Simulation summary

DFT (PBE) gives a substitutional Ag impurity at the Ca site in α-CaF₂ (substituted fraction x = 1/8) a calculated maximum gap around the Fermi energy of 4.814 eV and a calculated HOMO-LUMO energy gap ΔE_HL of 0.619 eV. Experimentally, undoped CaF2 (Fm-3m) has a band gap of 11.8 eV.

PBE+D3(BJ) gives V substituting for W (next to 6 Se) in WSSe (P-6m2) (1 in 12) a lattice parameter a of 3.218 Å, a cell length c of 24.73 Å, a mean distance between the dopant and its 6 nearest neighbours of 2.469 Å and a relative change in volume per atom of -0.732 %.

DFT (PBEsol) predicts that the (100) surface of Ti2SiGe3 (C2) (6.4 Å film) has a surface energy of 1.71 J m-2.

SevenNet-l3i5 (machine-learned potential) predicts that the Ge1 O4 Ti1(010) surface (Cmmm) (film thickness 6.5 Å) has a surface energy of 0.59 J m-2.

r2SCAN meta-GGA gives orthorhombic BaH₂ a formation enthalpy of -0.64 eV per atom. Measurements on BaH2 (Pnma) find a formation enthalpy of -178.7 kJ/mol (single crystal, 298 K).

DFT (PBEsol) predicts that Si8 Ta1 Ti3 (Cm) has a D(E) averaged from about 0.4 eV below to about 0.4 eV above E_F of 0.336 states/eV per atom.

r2SCAN meta-GGA gives the neutral Mn self-interstitial in ilmenite-type MnSnO₃ (40-atom supercell, referenced to the pure elements) (remark: doubtful: it includes the strain energy of another functional's geometry) an E_f of 2.47 eV.

HSE06@PBE predicts that a sheet of InTe (R3m) (2 layers) has a calculated energy band gap of 1.47 eV. In the lab, InTe (P63/mmc) shows a band gap of 2.1 eV (film, 1 layer, scanning tunnelling spectroscopy).

SCAN predicts that a neutral Sb vacancy defect in ilmenite NaSbO₃ (40-atom supercell, referenced to the pure elements) (remark: doubtful: it includes the strain energy of another functional's geometry) has an E_f of 12.55 eV.

DFT-LDA gives FeB-type LaSi (Pnma) a mean atomic volume of 24.2 Å^3/atom. Experimentally, LaSi (Pnma) has a volume of 25.16 Å³/atom (diffraction).

DFT (PBE) predicts that Ge1 Pt1 Si1 Ti1 (Pmc2₁) (remark: without LO-TO splitting) has a highest Γ-point phonon frequency of 373 cm^-1.

DFT (PBEsol) predicts that C3 Si8 Sn1 (Cm) has an empirical-model Hv of 13.05 GPa, a v_L (polycrystal) of 8.449 km/s, a polycrystalline shear wave velocity of 5.050 km/s and a θ_D from the mean sound velocity of 667.4 K.

DFT-LDA gives the (11-20) surface of PbSnSSe (R3m) (12.8 Å film) (remark: doubtful: it includes the strain energy of another functional's geometry) a surface energy of 0.53 J m-2.

DFT-LDA gives GaAlO3 (R-3) a mean atomic volume of 8.9 Å^3/atom.

DFT-LDA predicts that the Na1 Sb1 Zn1(100) surface (P4/nmm) (film thickness 6.6 Å) has a D(E) averaged from about 0.2 eV below to about 0.2 eV above E_F of 0.092 states/eV per atom.

revPBE gives NaLi2Sc3N3Cl3 (Cm) a calculated energy band gap of 3.55 eV.

r2SCAN meta-GGA gives a substitutional Co impurity at the Ni site (next to 3 Au, 1 Cu, 6 Ni and 4 Sn) in Au1 Cu1 Ni4 Sn2 (R-3m) (Co doping level: 6.25%) a D(E) averaged from about 0.4 eV below to about 0.4 eV above E_F of 0.564 states/eV per atom.

DFT (PBE) gives SnGe (P-6m2) a D(E) averaged from about 0.2 eV below to about 0.2 eV above E_F of 0.038 states/eV per atom.

DFT (PBEsol) predicts that the C2 Si1 W1(11-20) surface (R3m) (film thickness 7.8 Å) has a D(E) averaged from about 0.2 eV below to about 0.2 eV above E_F of 0.404 states/eV per atom.

MACE-MPA-0 (machine-learned potential) predicts that the (0001) surface of AgCu3O2 (R-3m) (12.5 Å film) has a surface energy of 0.29 J m-2.

DFT (PBE) gives the beta-Ga₂O₃(100) surface (C2/m) (film thickness 17.9 Å) a calculated energy band gap of 2.28 eV. In experiments on bulk Ga2O3 (β, C2/m), the optical gap is 4.7 eV (single crystal, (100) face, UV transmission).

r2SCAN+D3(BJ) gives an ultrathin sheet of Hg1 Pb1 Te2 (R3m) (3L) an average distance from each atom to its closest neighbor of 2.890 Å, an out-of-plane distance between the outermost atoms of 22.35 Å and an average interlayer distance d of 8.503 Å.

DFT (PBE) predicts that the neutral Li interstitial in Cd1 O6 Zn5 (P3m1) (calculated in a cell of 36 atoms) has a displacement d_max of the most displaced host atom of 0.194 Å.

DFT (PBE) predicts that the B1 BaS(001) surface (film thickness 16.1 Å) has an ionization potential of 4.24 eV. When BaS (cubic, Fm-3m) is measured, the ionisation energy is 4.9 eV (298 K, photoelectric threshold).

HSE06 hybrid DFT predicts that an ultrathin sheet of CdI2-type HfSe₂ (1-layer-thick film) has an electron affinity χ of 4.79 eV.

DFT-LDA predicts that the Co3 Ge2(11-20) surface (P-6m2) (film thickness 3.9 Å) has a magnetic moment per atom of 0.74 Bohr magnetons per atom.

PBE+D3 gives an ultrathin sheet of ordered Ga₀.₅Al₀.₅Te (P3m1) (1-layer-thick film) (remark: doubtful) an ionization potential of 5.43 eV.

DFT (PBE) gives the Co1 Cu1 Sn2(10-10) surface (P-3m1) (film thickness 6.9 Å) a D(E) averaged from about 0.2 eV below to about 0.2 eV above E_F of 0.655 states/eV per atom.

r2SCAN meta-GGA gives the Au4 I1 N1(100) surface (I-4m2) (film thickness 3.6 Å) an electron affinity χ of 4.33 eV.

r2SCAN meta-GGA predicts that the Lu1 Ru2 Si2(100) surface (I4/mmm) (film thickness 8.3 Å) has a surface energy of 2.42 J m-2.

HSE06@PBE predicts that a neutral N vacancy defect in a sheet of B1 N1 (calculated in a cell of 32 atoms) has a calculated maximum gap around the Fermi energy of 3.453 eV, a calculated HOMO-LUMO energy gap ΔE_HL of 1.199 eV, a net magnetic moment of the simulation cell (spin only) of 1 Bohr magnetons and a largest single-site spin moment (m_max) of 0.043 Bohr magnetons.

PET-OMat-S+D3(BJ) (machine-learned potential) gives an ultrathin sheet of ordered Sb₂S₁.₅Te₁.₅ (Cm) (1-layer-thick film) a formation enthalpy of -0.13 eV per atom.